At the PET-OMAD-S (machine-learned potential) level, ordered Co2Si0.25Ge0.75 (P-6m2, no. 187) (at a pressure of 5 GPa) shows a cell volume per atom of 11 A^3/atom.
According to Tersoff (force field), 33R-SiC (R3m) has a cell volume per atom of 10 A^3/atom. Experiment gives SiC (P3m1) a volume of 10.34 Å³/atom (diffraction).
According to PET-OMat-S+D3(BJ) (machine-learned potential), ordered W0.5Mo0.5S0.25Se1.75 (Pm, no. 6) ((001) biaxial strain, ε = +3%) has a cell volume per atom of 20 A^3/atom.
At the GGA-PBEsol level, CaMg9Co2 (P6/mmm, no. 191) (+0.8% uniaxial deformation along [1-100]) shows a cell volume per atom of 22 A^3/atom.
According to PET-MAD-S 1.6 (machine-learned potential), α-Ga4GeO8 (at a pressure of 12 GPa) has a cell volume per atom of 10 A^3/atom. In the lab, Ga4GeO8 (C2/m) at ambient pressure shows a volume of 10.84 Å³/atom (diffraction).
At the PET-OMAD-S (machine-learned potential) level, Zr3Ge3N8 (R3, no. 146) shows a cell volume per atom of 12 A^3/atom.
At the PET-OMat-S (machine-learned potential) level, PbSiBi2 (R3m, no. 160) shows a cell volume per atom of 35 A^3/atom.
According to PET-OMat-S (machine-learned potential), ordered Cd0.6Hg0.4S0.8Se0.2 (R3m, no. 160) has a cell volume per atom of 27 A^3/atom.
At the GGA-PBEsol level, PdPtGe2 (Pmc21, no. 26) shows a cell volume per atom of 16 A^3/atom.
According to GGA-PBE, VWB4 (P-6m2, no. 187) has a cell volume per atom of 9 A^3/atom.
According to r2SCAN+D3(BJ), zinc-blende CdS (F-43m) (at 4 GPa) has a cell volume per atom of 24 A^3/atom. When CdS (F-43m) at ambient pressure is measured, the volume is 24.81 Å³/atom (diffraction).
According to GGA-PBEsol, LaAl2Ge2 (P-3m1, no. 164) has a cell volume per atom of 22 A^3/atom. As measured, it has a volume of 22.43 Å³/atom (diffraction).